Within SevenNet-0 (machine-learned potential), Hf4Ru [I4/m, tetragonal] (at 6 GPa) is found to have a mean atomic volume of 19.5 Å³ per atom.
When unstrained Ge (Fd-3m) is measured, the volume is 22.64 Å³/atom (298 K, diffraction). hexagonal-diamond Ge [P6_3/mmc, hexagonal] (+2% [1-100] uniaxial strain) was studied in rSCAN, where its mean atomic volume equals 23.2 Å³ per atom.
TaMnRu2 [P4/mmm, tetragonal] was studied in MACE-MPA-0 (machine-learned potential) (remark: without LO-TO splitting), where its top zone-centre optical mode equals 232 1/cm.
beta-CuCNS [P6_3mc, hexagonal] (-1% biaxial strain parallel to (10-10)) was studied in r2SCAN, where its E(ε) − E(0) equals 1.424 meV atom⁻¹ and its avg. in-plane stress (+ = tension) equals -1.352 GPa.
PtN2O2 [R-3m, rhombohedral] (at 1 GPa) was studied in rev-vdW-DF2 (remark: without LO-TO splitting), where its top zone-centre optical mode equals 2340 1/cm.
BaZnGa2Al [I-4m2, tetragonal] was studied in r²SCAN+SOC, where its calculated energy gap equals 0.00 eV.
RhPt3 [P4/mmm, tetragonal] was studied in PBEsol, where its mean atomic volume equals 14.7 Å³ per atom.
NaHf2N3 [P-3m1, trigonal] (+1% biaxial strain parallel to (0001)) was studied in PBEsol, where its minimum optical phonon frequency ω_min at the Γ point (imaginary modes negative) equals 69.95 1/cm.
Within r2SCAN, NaSe [Immm, orthorhombic] is found to have a mean atomic volume of 24.8 Å³ per atom.
Within LDA, Ca3MgAg2 [P4/mmm, tetragonal] is found to have an electronic density of states near the Fermi level (within about 0.4 eV) of 0.741 states/eV per atom.
Within r2SCAN, Sc2CuSn [P4/mmm] is found to have a calculated energy gap of 0.00 eV.
ZrGeO4 [Cmmm, orthorhombic] (+1.5% biaxial (001) strain at constant perpendicular cell length) was studied in LDA, where its calculated energy gap equals 1.20 eV.
MnAgZnIn [P4mm, tetragonal] (-1.5% [110] uniaxial strain) was studied in PET-OMat-S (machine-learned potential) (remark: doubtful: it relaxed to a cell whose proportions differ from the given one's by over 8%), where its E(ε) − E(0) equals 0.831 meV atom⁻¹ and its uniaxial stress σ (positive in tension) equals -1.081 GPa.
ScTaO4 [P2_1/c, monoclinic] was studied in SevenNet-0+D3(BJ) (machine-learned potential), where its enthalpy of formation equals -3.26 eV atom⁻¹.
Within LDA, W2CSi [Imm2, orthorhombic] is found to have a mean atomic volume of 12.3 Å³ per atom.
Within SevenNet-l3i5 (machine-learned potential), Nb2WMo4 [R3m, rhombohedral] is found to have a VRH shear modulus G of 41.66 GPa, an E_Hill of 118.3 GPa, an elastic constant C11 of 303.9 GPa, an elastic constant C12 of 223.2 GPa, an elastic constant C13 of 214.7 GPa and an elastic constant C33 of 297.2 GPa.
HfZr3C2N2 [Pmmm, orthorhombic] (cell parameters taken from HfTi3C2N2) was studied in r²SCAN+SOC, where its electronic density of states near the Fermi level (within about 0.2 eV) equals 0.209 states/eV per atom.
rutile GeO2 [P4_2/mnm, tetragonal] was studied in MACE-MPA-0 (machine-learned potential), where its minimum optical phonon frequency ω_min at the Γ point (imaginary modes negative) equals 159.7 1/cm.
Within r²SCAN+D3(BJ)-ATM, Cs2Rb2BeAsP [R3m, rhombohedral] (+2.25% biaxial (0001) strain at constant perpendicular cell length) is found to have a minimum optical phonon frequency ω_min at the Γ point (imaginary modes negative) of 30.01 1/cm.
WRuNi2 [I4/mmm] was studied in PBEsol, where its mean atomic volume equals 12.4 Å³ per atom.
Within r2SCAN, TiVGeSi3 [C2, monoclinic] is found to have a λep of 0.224 and an electronic mean free path ℓ at 300 K of 14.61 nm.
Ga4PAs2Sb [P-4m2] was studied in GFN1-xTB (tight binding), where its mean atomic volume equals 24.8 Å³ per atom.
Sr4Br3Cl5 [Pm] (+1.8% shear strain between [100] and [010]) was studied in HSE06, where its calculated lowest direct bandgap equals 6.174 eV.
Within HSE06, SrRuZn [P-6m2] is found to have a K0 of 59 GPa.
In the lab, LuTaO4 (P2/c) shows a volume of 11.92 Å³/atom (diffraction). Within PBEsol, LuTaO4 [Cmc21] is found to have a mean atomic volume of 13.0 Å³ per atom.
Within SCAN, TiW [Pmm2] is found to have a calculated energy gap of 0.00 eV.
Within r2SCAN, Ga4P2AsSb [P3m1] (+2% uniaxial strain along [1-100]) is found to have a minimum optical phonon frequency ω_min at the Γ point (imaginary modes negative) of 44.24 1/cm.
ordered Si0.5Ge0.5O2 [P2_12_12, orthorhombic] was studied in PBEsol, where its calculated lowest direct bandgap equals 3.336 eV.
Within LDA, SrLaAg2Sb2 [P-3m1, trigonal] is found to have an electronic density of states near the Fermi level (within about 0.2 eV) of 0.392 states/eV per atom.
Sr2AgAuPSb [Cm, monoclinic] was studied in r²SCAN+D4, where its enthalpy of formation equals -0.90 eV atom⁻¹.
Within SG4, ordered Mg0.25Cd0.75 [I4/mmm, tetragonal] is found to have an electronic density of states near the Fermi level (within about 0.2 eV) of 0.356 states/eV per atom, a Drude ħω_p (rms average over x, y and z) of 9.168 eV, a ħω_p,ab of 9.085 eV, a Drude plasma energy ħω_p along the c axis of 9.332 eV, a product of resistivity and electron mean free path, averaged over directions of 8.274 10⁻¹⁶ Ω m² and a (ρλ)_ab of 8.498 10⁻¹⁶ Ω m².
Within r2SCAN, Ce2N2S [P-3m1, trigonal] (cell parameters taken from Ce2N2Se) (remark: without LO-TO splitting) is found to have a top zone-centre optical mode of 459 1/cm.